Within rVV10, C24H10F24N10Rh2 (P-1) (at 0.5 GPa) (remark: doubtful) is found to have a b-axis lattice constant of 9.135 Å. When C24H10F24N10Rh2 (P-1) is measured, a = 9.359, b = 9.434, c = 10.913 Å (100 K, X-ray diffraction, on the paper's own axes).
LaMnTiSi2 (I-4m2) was studied in MACE-MPA-0 (machine-learned potential), where its lowest Γ-point phonon frequency excluding acoustic modes (imaginary reported as negative) equals 128.4 cm⁻¹.
CrOs3Al2 (Cmmm) was studied in SevenNet-0 (machine-learned potential) (remark: without LO-TO splitting), where its highest Γ-point phonon frequency equals 310 cm⁻¹.
Zr3Fe2Cu (P4/mmm) was studied in GGA-PBEsol, where its lowest Γ-point phonon frequency excluding acoustic modes (imaginary reported as negative) equals 56.80 cm⁻¹.
HfTi2C2 (P3m1) (at 5 GPa) was studied in HSE, where its density of states N(E) averaged over approximately EF ± 0.2 eV equals 0.216 states/eV per atom.
ordered In1.5Al0.5NSb (Amm2) was studied in HSE, where its calculated electronic band gap equals 0.00 eV.
baddeleyite-type TiO2 (P21/c) was studied in r²SCAN, where its θD from elastic constants equals 725.3 K. When TiO2 (tetragonal) is measured, the Debye temperature is 760 K (single crystal).
Co15AgSn4 (P4/mmm) was studied in HISS, where its net magnetic moment μ equals 1.44 μB/atom.
Ca2ScSbO6 (Fm-3m) was studied in G0W0+BSE, where its 589 nm refractive index with excitonic contributions included equals 1.977.
Sr2PtO4 (Cmmm) was studied in PBE0-1/3, where its calculated lowest direct bandgap equals 4.452 eV.
Within rev-vdW-DF2, BaBiF6 (C2/m) (remark: doubtful: it relaxed to a cell whose proportions differ from the given one's by over 8%) is found to have a ΔHf of -2.85 eV atom⁻¹.
ordered Ga0.5Al0.5Se (I4/mcm) (+0.5% biaxial strain in the (001) plane) was studied in HSE, where its calculated electronic band gap equals 0.62 eV.
ordered InP0.375Sb0.625 (P3m1) was studied in PET-OMAD-S (machine-learned potential), where its compression modulus equals 47 GPa.
Within GGA-PBEsol, Mn5P3 (I4/mcm) is found to have a compression modulus of 147 GPa.
Within GGA-PBEsol, Cd3Be2Se4Te (R3m) (+2% uniaxial strain along [0001]) is found to have a strain energy per atom of 2.654 meV per atom and a uniaxial stress σ (positive in tension) of 1.727 GPa.
Within MACE-MPA-0 (machine-learned potential), WIrNi4 (F-43m) (-0.5% biaxial strain in the (001) plane) is found to have a mean atomic volume of 12.0 Å³/atom.
Within r²SCAN, Ga2RuIr (Fm-3m) (remark: doubtful) is found to have a Fermi velocity averaged over the Fermi surface of 8.646 10⁵ m/s.
ReAl (Pm-3m) was studied in DFT-LDA, where its mean atomic volume equals 13.7 Å³/atom.
Within r²SCAN+rVV10, TiZrVTe6 (Cm) (on the lattice of HfZrVTe6) is found to have a net magnetic moment μ of 0.20 μB/atom.
Rb2BaZn2S4 (P-1) (P-1 order with 50% unlike pairs) was studied in PET-MAD-S 1.6 (machine-learned potential), where its shear modulus (VRH average) equals 13.85 GPa, its Young's modulus E in the Hill approximation equals 35.22 GPa, its largest normal-mode wavenumber at the simulation cell's Brillouin-zone center equals 325.6 cm⁻¹, its relative energy vs. C2/m ordering equals 22.51 meV per atom, its Poisson's ratio (Hill) equals 0.271 and its longitudinal sound velocity vl (polycrystalline) equals 3.449 km/s.
Within r²SCAN, Rb2Li2ZrSe4 (C222) is found to have a θD from elastic constants of 174.9 K.
Within GGA-PBEsol, ordered Cd0.5Zn0.5Se0.25Te0.75 (Pmm2) is found to have a mean atomic volume of 29.4 Å³/atom.
Within GGA-PBEsol, ordered Sn1.5Si1.5N4 (C2) (+1% uniaxial strain along [001]) is found to have a mean atomic volume of 12.1 Å³/atom.
CoTi2Te4 (C2/m) was studied in HSEsol+SOC, where its mean atomic volume equals 21.2 Å³/atom.
Within HSE, HgAg4As2 (R-3m) is found to have a calculated electronic band gap of 0.00 eV.
Fe6InGaB (P-6) (no spin) was studied in HISS (remark: doubtful: it includes the strain energy of another functional's geometry), where its ΔE relative to the FM-initialized calculation equals 2134 meV per Fe atom.
Within r²SCAN, ordered Sn0.5Ge0.5Se0.25Te0.75 (Cm) (+1.5% shear strain between [010] and [001]) is found to have a mean nearest-neighbour (NN) spacing of 2.784 Å, a shortest Sn nearest-neighbour distance of 2.841 Å and a distance from Sn to its farthest first-shell neighbor of 3.367 Å.
Within HSE06@PBE, AgCdCO3H (P-6m2) is found to have a calculated electronic band gap of 3.04 eV.
CS2 (P42/mnm) (at 6 GPa) was studied in DFT-LDA, where its mean atomic volume equals 17.4 Å³/atom.
ordered Ba0.5Sr0.5NiZnGe2 (C222) (at 4 GPa) was studied in PET-OMAD-S (machine-learned potential), where its mean atomic volume equals 18.0 Å³/atom.
Within r²SCAN, OsTlBr6 (R-3m) is found to have a calculated electronic band gap of 0.71 eV.
Pd5Cu (P-6m2) was studied in EAM (force field), where its compression modulus equals 180 GPa.